Simulation summary

chalcopyrite CdSnSb2, +1.2% biaxial strain in the (100) plane / r²SCAN / lattice constant c: 13.13 Å / density: 5.577 g/cm³ / mean distance to the nearest neighbour: 2.839 Å / shortest distance from Cd to its first shell of neighbours: 2.837 Å / longest distance from Cd to its first shell of neighbours: 2.837 Å / strain normal to the (100) plane: -1.379 %
Cs2SnCl2I2 [I4/mmm], +1.6% biaxial strain in the (100) plane / HSE / lattice constant c: 19.64 Å / density: 3.736 g/cm³ / mean distance to the nearest neighbour: 3.209 Å / shortest distance from Sn to its first shell of neighbours: 2.802 Å / longest distance from Sn to its first shell of neighbours: 2.864 Å / strain normal to the (100) plane: -0.604 %; vs expt.: unstrained Cs2SnCl2I2 (I4/mmm): a = 5.59, c = 18.898 Å
Li2CdSiSe4 [I-4], -2.4% uniaxial strain along [100] / HSE / lattice constant c: 11.24 Å / density: 4.042 g/cm³ / mean distance to the nearest neighbour: 2.395 Å / shortest distance from Si to its first shell of neighbours: 2.277 Å / longest distance from Si to its first shell of neighbours: 2.279 Å / mean transverse strain: 0.829 %
CuAu-ordered GaAlAs2 [P-4m2], -1.5% biaxial strain in the (100) plane / r²SCAN / lattice constant c: 5.579 Å / density: 4.583 g/cm³ / mean distance to the nearest neighbour: 2.431 Å / shortest distance from As to its first shell of neighbours: 2.428 Å / longest distance from As to its first shell of neighbours: 2.451 Å / strain normal to the (100) plane: 0.898 %
HfGeO4 [I41/a], +2.4% uniaxial strain along [100] / r²SCAN / lattice constant c: 10.45 Å / density: 8.363 g/cm³ / mean distance to the nearest neighbour: 1.837 Å / shortest distance from Ge to its first shell of neighbours: 1.774 Å / longest distance from Ge to its first shell of neighbours: 1.781 Å / mean transverse strain: -0.708 %; vs expt.: unstrained HfGeO4 (I41/a): a = 4.862, c = 10.497 Å
Cd-Li compound Cd9Li [P4/mmm] / r²SCAN (remark: doubtful: two programs disagree under PBEsol) / lattice constant c: 20.95 Å
Ag2TeI4 [I4/m], +1.6% biaxial strain in the (100) plane / HSE / lattice constant c: 7.994 Å / density: 4.918 g/cm³ / mean distance to the nearest neighbour: 2.900 Å / shortest distance from Ag to its first shell of neighbours: 2.888 Å / longest distance from Ag to its first shell of neighbours: 2.889 Å / strain normal to the (100) plane: -0.020 %
Fe2AlSi (iron aluminum silicide) [P4/mmm], -3.6% biaxial strain in the (100) plane / r²SCAN / lattice constant c: 5.384 Å / density: 6.711 g/cm³ / mean distance to the nearest neighbour: 2.358 Å / shortest distance from Al to its first shell of neighbours: 2.419 Å / longest distance from Al to its first shell of neighbours: 2.863 Å / strain normal to the (100) plane: 3.128 %
β-MgAgSb, +0.75% biaxial strain in the (100) plane / r²SCAN / lattice constant c: 6.939 Å / density: 6.275 g/cm³ / mean distance to the nearest neighbour: 2.902 Å / shortest distance from Ag to its first shell of neighbours: 2.921 Å / longest distance from Ag to its first shell of neighbours: 3.112 Å / strain normal to the (100) plane: -0.543 %
La4Pd2Zn2BC [I4/mmm], +2.4% uniaxial strain along [100] / r²SCAN / lattice constant c: 8.048 Å / density: 6.516 g/cm³ / mean distance to the nearest neighbour: 2.494 Å / shortest distance from B to its first shell of neighbours: 1.939 Å / longest distance from B to its first shell of neighbours: 1.939 Å / mean transverse strain: -0.864 %
Sn4STe3 [R-3m], +1% uniaxial strain along [11-20] / r²SCAN / lattice constant c: 42.81 Å / density: 6.104 g/cm³ / mean distance to the nearest neighbour: 3.084 Å / shortest distance from S to its first shell of neighbours: 2.946 Å / longest distance from S to its first shell of neighbours: 2.971 Å / mean transverse strain: -0.331 %
tetragonal KN3 [I4/mcm], -2% uniaxial strain along [100] / r²SCAN / lattice constant c: 7.056 Å / density: 2.081 g/cm³ / mean distance to the nearest neighbour: 1.612 Å / shortest distance from N to its first shell of neighbours: 1.176 Å / longest distance from N to its first shell of neighbours: 1.176 Å / mean transverse strain: 0.603 %; vs expt.: unstrained KN3 (I4/mcm): a = 6.113, c = 7.094 Å (X-ray diffraction), density = 2.04 g/cm³ (293 K)
BaSrSn2N4 [I-4], +1% uniaxial strain along [110] / r²SCAN / lattice constant c: 7.834 Å / density: 6.040 g/cm³ / mean distance to the nearest neighbour: 2.226 Å / shortest distance from Ba to its first shell of neighbours: 2.722 Å / longest distance from Ba to its first shell of neighbours: 2.723 Å / mean transverse strain: -0.482 %
MgZnTe2 (magnesium zinc telluride) [P-4m2], +1.5% biaxial strain in the (100) plane / r²SCAN / lattice constant c: 6.432 Å / density: 4.516 g/cm³ / mean distance to the nearest neighbour: 2.711 Å / shortest distance from Te to its first shell of neighbours: 2.676 Å / longest distance from Te to its first shell of neighbours: 2.805 Å / strain normal to the (100) plane: -1.053 %
Cs2WO2S2 [C2/c], -0.75% biaxial strain in the (001) plane / r²SCAN (remark: doubtful: two programs disagree under PBEsol) / lattice constant c: 10.19 Å
Rb2CuAuO4 (rubidium copper gold oxide) [Amm2] / HSE / lattice constant c: 12.08 Å / density: 4.895 g/cm³ / mean distance to the nearest neighbour: 2.092 Å
Cs-K-Li-Bi compound CsKLiBi [R3m] / HSE (remark: doubtful: two programs disagree under PBEsol) / lattice constant c: 21.37 Å
Cu2InGaTe4 (copper indium gallium telluride) [I-4], +0.75% biaxial strain in the (110) plane / r²SCAN / lattice constant c: 12.36 Å / density: 5.864 g/cm³ / mean distance to the nearest neighbour: 2.623 Å / shortest distance from Cu to its first shell of neighbours: 2.580 Å / longest distance from Cu to its first shell of neighbours: 2.603 Å / strain normal to the (110) plane: -0.518 %
Cs2PtF4Cl2 [I4/mmm] / r²SCAN (remark: doubtful: two programs disagree under PBEsol) / lattice constant c: 8.311 Å
chalcopyrite CuGaSe2 [I-42d], -0.8% uniaxial strain along [100] / HSE / lattice constant c: 11.14 Å / density: 5.466 g/cm³ / mean distance to the nearest neighbour: 2.429 Å / shortest distance from Se to its first shell of neighbours: 2.427 Å / longest distance from Se to its first shell of neighbours: 2.434 Å / mean transverse strain: 0.293 %; vs expt.: unstrained CuGaSe2 (chalcopyrite, I-42d): a = 5.618, c = 11.01 Å (298 K), density = 5.57 g/cm³ (X-ray density, X-ray diffraction)
ReAgF6 (rhenium silver fluoride) [R-3] / GGA-PBEsol / lattice constant c: 15.22 Å / density: 5.305 g/cm³ / mean distance to the nearest neighbour: 1.961 Å
Cr-Mn-Ni compound CrMn2Ni [P4/mmm], -0.75% uniaxial strain along [100] / r²SCAN (remark: doubtful) / lattice constant c: 5.823 Å / density: 7.011 g/cm³ / mean distance to the nearest neighbour: 2.556 Å / shortest distance from Ni to its first shell of neighbours: 2.541 Å / longest distance from Ni to its first shell of neighbours: 3.013 Å / mean transverse strain: 0.296 %
CsTlHfF6 (cesium thallium hafnium fluoride) [P312] / r²SCAN (remark: doubtful: two programs disagree under PBEsol) / lattice constant c: 5.590 Å / mean distance from the Hf site to its 6 nearest neighbours: 2.008 Å
ferroelectric LiNbO3 [R3c], -0.5% biaxial strain in the (11-20) plane / HSE / lattice constant c: 13.77 Å / density: 4.696 g/cm³ / mean distance to the nearest neighbour: 1.902 Å / shortest distance from Li to its first shell of neighbours: 2.048 Å / longest distance from Li to its first shell of neighbours: 2.248 Å / strain normal to the (11-20) plane: 0.322 %; vs expt.: unstrained LiNbO3 (R3c): a = 5.15, c = 13.867 Å (298 K); unstrained LiNbO3 (ilmenite, R3c): density = 4.628 g/cm³ (single crystal)